La2ScLuO6 (P3m1) by DFT (PBE) (remark: doubtful) -> directionally averaged hole effective mass (harmonic mean) 2.314 m0
SnSiO4 (Cc), -1.5% uniaxial strain along [100] by SevenNet-0 (machine-learned potential) -> strain energy 0.345 meV per atom, axial stress under uniaxial loading (tensile positive) -0.325 GPa
LuGa2AlSe6 (R3, rhombohedral) by DFT (PBEsol) -> CBM effective mass 0.10 m0
Ge4SeSTe2 (P2/m, monoclinic) by DFT (PBEsol) -> average volume per atom 22.9 Å³/atom
SnSi2O6 (C222), on the lattice of GeSi2O6 by HSE06@PBE -> theoretical smallest direct gap 5.219 eV
ZrWAg2S4 (P3m1), at 1 GPa by hybrid DFT (HSE06) -> theoretical bandgap 0.00 eV
ZrCo2 (Fd-3m), +1.5% biaxial strain in the (001) plane, other dimensions held by DFT (PBE) -> mean density of states in a window of roughly ±0.2 eV centred on EF 1.299 states/eV per atom
InAlP2 (P-4m2, tetragonal), -1% strain applied along the [001] axis by PBE0@PBE -> theoretical smallest direct gap 3.123 eV; vs experiment: Al0.5In0.5P (alloy, F-43m): smallest direct gap 2.69 eV (film, 5 K)
Co3CuTe4 (P2/m) by DFT (PBE) -> density 8.421 g/cc, average nearest-neighbor distance 2.611 Å, unit-cell edge length a 5.323 Å, b lattice parameter 3.988 Å, unit cell dimension c 6.974 Å, conventional-cell β 90.71 deg
lithium scandium tetrafluoride (R-3m, rhombohedral), 5 GPa by DFT (PBE) -> relative change in volume ΔV/V0 -6.782 %
Pb2HfTiS6 (Pmm2) by DFT (r2SCAN) -> theoretical smallest direct gap 1.371 eV
Ag3CuNi2Sn2 (P-4m2, tetragonal), +0.8% strain applied along the [100] axis by DFT (LDA) -> mean density of states in a window of roughly ±0.2 eV centred on EF 0.464 states/eV per atom
SnCS4 (C2/m, monoclinic) by MACE-MPA-0 (machine-learned potential) -> average volume per atom 26.1 Å³/atom
Mo2SSe3 (P3m1), +2% biaxial strain in the (0001) plane by DFT (LDA) -> average volume per atom 19.4 Å³/atom
MnFePd3Ni3 (Amm2, orthorhombic), biaxially strained by +3% in the (001) plane, cell otherwise fixed by RPBE -> net spin moment 1.24 μ_B/atom
wurtzite SiGe (P63mc, hexagonal) by Tersoff (force field) -> polycrystalline transverse sound velocity 3.806 km s⁻¹, Debye temperature from elastic wave velocities 453.0 K